Calculated properties

formula  symmetry  system  theory  remark  result  experiment
orthorhombic Au-Cu-Ag-In compound Au8CuAgIn2  Pmmm  m/n superlattice, m = 1, n = 1  DFT (r2SCAN)  -  ΔH_f -0.08 eV/atom  -
tetragonal Ta2Zr2In2AlGa  P4mm  m/n superlattice, m = 1, n = 1  PET-OMAD-S (machine-learned potential)  -  ΔH_f -0.23 eV/atom  -
monoclinic ZrSnPt2S2Se6  Pm  m/n superlattice, m = 1, n = 1  rev-vdW-DF2  -  reciprocal of the direction-averaged inverse hole effective mass 0.427 mₑ  -
B2AsP  P-4m2  1 + 1 superlattice  MGGAC  -  onset of the high-absorption region (α ≥ 10/μm) 4.176 eV; optical reflectance for 589 nm light 24.66 %; index of refraction at 589 nm 2.973; 589 nm extinction coefficient 0.007; index of refraction at 193 nm 4.986; 193 nm extinction coefficient 3.023  -
trigonal Ag2AlGaS4 (silver aluminum gallium sulfide)  P3m1  m/n superlattice, m = 1, n = 1  DFT (PBEsol)  -  elastic stiffness c33 194.9 GPa; elastic stiffness c44 20.76 GPa; Poisson's ratio (Hill) 0.339; polycrystalline longitudinal sound velocity 5.039 km s⁻¹; S-wave velocity of the polycrystalline material 2.485 km s⁻¹; Debye characteristic temperature from elastic data 316.3 K  -
orthorhombic ZrTiTa2V4Ge4  Pmm2  m/n superlattice, m = 1, n = 1  hybrid DFT (HSE06)  -  calculated VBM–CBM gap 0.00 eV  -
BaCu2O2  I41/amd  -  PBEsol+D3(BJ)  -  calculated VBM–CBM gap 1.32 eV  -
trigonal SnSeS  P-3m1  m/n superlattice, m = 4, n = 4  DFT (LDA)  -  average volume per atom 23.2 A^3/atom  -
hexagonal Nb-Ir-Ru compound Nb2Ir3Ru3  P-6m2  m/n superlattice, m = 1, n = 1  MACE-MPA-0 (machine-learned potential)  -  average volume per atom 15.0 A^3/atom  -
trigonal TiVMo2Se4Te4  P3m1  m/n superlattice, m = 2, n = 2  r2SCAN+rVV10  -  magnetization M 0.09 μ_B/atom  -
tetragonal ordered Mo3Mg0.5Cd0.5  P-4m2  m/n superlattice, m = 2, n = 2  hybrid DFT (HSE06)  -  ΔH_f 0.38 eV/atom  -
monoclinic SnBiSe3 (tin bismuth selenide)  P2_1/m  -  MS-B86bl  -  average DOS within approximately ±0.4 eV of the Fermi level 0.397 states/eV per atom  -
orthorhombic ordered Zr0.5Ti0.5Si2  Amm2  m/n superlattice, m = 1, n = 1  TASK  -  average DOS within approximately ±0.4 eV of the Fermi level 0.230 states/eV per atom  -
orthorhombic Gd-Ni-Zn compound Gd2NiZn3  Pmm2  -  DFT (PBEsol)  -  a 3.471 Å; b 4.343 Å; c-axis lattice parameter 7.510 Å; D_calc 8.351 g/cm³; average nearest-neighbour interatomic distance 2.636 Å; average distance from Gd to its 14 nearest neighbors 3.111 Å  -
monoclinic AgGa2S3Br  Cm  -  AM05  doubtful  reciprocal of the direction-averaged inverse hole effective mass 1.156 mₑ  -
tetragonal Rh-Au-Cd-In compound RhAuCd2In2  P4mm  m/n superlattice, m = 1, n = 1  r2SCAN-L  -  average DOS within approximately ±0.4 eV of the Fermi level 0.495 states/eV per atom  -
ZrTiSe2S2  Pm  1 + 1 superlattice  r2SCAN+D3(BJ)  -  average volume per atom 22.3 A^3/atom  -
orthorhombic ZrVCN  Pmma  -  r2SCAN-L  -  average DOS within approximately ±0.4 eV of the Fermi level 0.531 states/eV per atom  -
MoTaO4  P2/m  -  r2SCAN+D3(BJ)  -  D_calc 7.323 g/cm³; average nearest-neighbour interatomic distance 2.013 Å; a 4.485 Å; b 3.161 Å; c-axis lattice parameter 5.455 Å; lattice angle β of the conventional cell 91.61 degrees  -
trigonal Ni-Sn-Al compound Ni2Sn2Al  P-3m1  -  DFT (r2SCAN)  -  average DOS within approximately ±0.4 eV of the Fermi level 0.444 states/eV per atom  -
rhombohedral tantalum diselenide  R-3m  -  r2SCAN+D3(BJ)  -  average volume per atom 22.2 A^3/atom  TaSe2 (P63/mmc): volume 21.58 Å³/atom (diffraction)
monoclinic Li4CaPbP2H2  C2/m  m/n superlattice, m = 2, n = 2  DFT (LDA)  doubtful: it includes the strain energy of another functional's geometry  ΔH_f -0.59 eV/atom  -
tetragonal Ba2Mg2BiSbH2  P4mm  m/n superlattice, m = 1, n = 1  DFT (PBEsol)  -  reciprocal of the direction-averaged inverse hole effective mass 0.287 mₑ  -
orthorhombic YSeS  Pmmn  m/n superlattice, m = 2, n = 2  MACE-MPA-0 (machine-learned potential)  -  average volume per atom 24.0 A^3/atom  -